DFT results

1T-VTe2 [P-3m1], +2% uniaxial strain along [0001] by LDA (VWN) -> net magnetization 0.00 μB/atom
hcp Hf [P63/mmc], +2% uniaxial strain along [11-20] by r2SCAN meta-GGA -> density of states within about 0.2 eV of the Fermi energy 0.667 states/eV per atom, average v$_{F}$ 4.656 10⁵ m/s, strain energy per atom 3.863 meV/atom, σ (uniaxial, tension positive) 2.805 GPa
CaLiSb [P4/nmm, tetragonal], +3% biaxial strain in the (001) plane by GW (G₀W₀@PBE) -> calculated VBM–CBM gap 1.77 eV
rutile SnO2 [P42/mnm], +2% biaxial strain in the (001) plane by MACE-MPA-0+D3(BJ) (machine-learned potential) -> strain energy per atom 8.218 meV/atom, mean in-plane stress σ$_{∥}$ (positive = tensile) 5.204 GPa
InLi [Pm$\bar{3}$m, cubic] by DFT (PBE) -> shear modulus (VRH average) 21.25 GPa, isotropic Young's modulus in the Voigt–Reuss–Hill (VRH) scheme 52.04 GPa, elastic stiffness c11 42.95 GPa, elastic stiffness c12 25.72 GPa, elastic stiffness c44 38.27 GPa, Poisson's ratio (Voigt–Reuss–Hill average) 0.224
AsGa$_{3}$P$_{2}$ [Imm2, orthorhombic], on the lattice of In3P2As by DFT (PBEsol) -> bulk modulus K 21 GPa
BiCuPdSn [Pmm2, orthorhombic], on the lattice of AuCuSnBi by WC -> density of states within about 0.2 eV of the Fermi energy 0.516 states/eV per atom
beta-BiI [C2/m, monoclinic], +1.5% biaxial strain in the (001) plane by PET-MAD-S 1.6+D3(BJ) (machine-learned potential) -> strain energy per atom 1.685 meV/atom, mean in-plane stress σ$_{∥}$ (positive = tensile) 0.445 GPa
Cd$_{4}$SSe$_{2}$Te [Pmm2, orthorhombic], -1% uniaxial strain along [010] by HSE06 hybrid DFT -> calculated smallest valence-to-conduction band gap at the same k-point 1.113 eV
B$_{2}$MnMo [I$\bar{4}$m2, tetragonal], on the lattice of WMoB2 by DFT (PBEsol) -> density of states within about 0.2 eV of the Fermi energy 0.442 states/eV per atom, spin polarization around the Fermi energy -12.35 %, maximum atom-resolved spin moment 2.010 μ_B
InNaO [P4$_{2}$22, tetragonal] by MACE-MPA-0 (machine-learned potential) -> ΔH$_{f}$ -0.82 eV atom⁻¹
GeSi [R3m, rhombohedral], -0.5% biaxial strain in the (0001) plane by GW (G₀W₀@PBE) -> calculated smallest valence-to-conduction band gap at the same k-point 0.861 eV
KNa$_{2}$PS$_{4}$ [I$\bar{4}$2m, tetragonal], on the lattice of KAg2PS4 by DFT (PBE) -> elastic stiffness c11 70.10 GPa, elastic stiffness c12 41.45 GPa, elastic stiffness c13 32.03 GPa, elastic stiffness c33 25.28 GPa, elastic stiffness c44 8.96 GPa
AlGaO$_{5}$Sn [P2/m, monoclinic] by DFT (PBEsol) -> calculated smallest valence-to-conduction band gap at the same k-point 1.836 eV
Ge$_{2}$Ni$_{2}$Sr [I4/mmm, tetragonal] by DFT (PBEsol) -> ρ$_{0λ}$ along c 12.26 10⁻¹⁶ Ω m²
GeSb$_{2}$Se$_{4}$, isolated sheet, +1.5% biaxial strain in its plane by rev-vdW-DF2 (remark: doubtful) -> workfunction 5.89 eV
Ta2NbCN2 [Pm] by PET-OMat-S (machine-learned potential) -> bulk modulus K 284 GPa
HfS$_{4}$Ti [P3m1, trigonal] by PET-OMAD-S+D3(BJ) (machine-learned potential) (remark: without LO-TO splitting) -> highest Γ-point phonon frequency 359 cm⁻¹
LuScSi2O7 [C2/m], C2 order with 67% unlike pairs by SevenNet-0 (machine-learned potential) -> bulk modulus K 150 GPa
β-Mn2V2O7 [C2/m], +1% biaxial strain in the (100) plane by DFT (PBE) -> maximum atom-resolved spin moment 4.239 μ_B, strain energy per atom 1.145 meV/atom, mean in-plane stress σ$_{∥}$ (positive = tensile) 1.579 GPa; vs experimental value: unstrained Mn2V2O7 (alpha, triclinic, P-1): ordered moment = 5.19 μB (single crystal, for Mn, 4 K, single-crystal neutron diffraction refinement)
N$_{4}$Sc$_{3}$Ti [Pm$\bar{3}$m, cubic], -1.5% biaxial strain in the (110) plane by DFT (PBE) -> mass density 4.624 g cm⁻³, ⟨d$_{NN}$⟩ 2.188 Å, minimum distance from Sc to its nearest neighbors 2.188 Å, longest Sc–X distance (X = first-shell neighbor) 2.213 Å, strain perpendicular to the (110) plane 0.753 %
Co$_{8}$TaTi$_{2}$W [P3m1, trigonal] by DFT (PBE) -> net magnetization 0.35 μB/atom
rock-salt CrN [Fm$\bar{3}$m, cubic] by PET-OMat-S (machine-learned potential) (remark: not the ground state; without LO-TO splitting) -> highest Γ-point phonon frequency 188 cm⁻¹; vs experimental value: CrN (Fm-3m): highest zone-centre phonon = 403 cm⁻¹ (film, 300 K, far-infrared ellipsometry)
Cu$_{3}$FeMn$_{3}$O$_{8}$ [P$\bar{1}$, triclinic] by PBE+U -> maximum atom-resolved spin moment 4.460 μ_B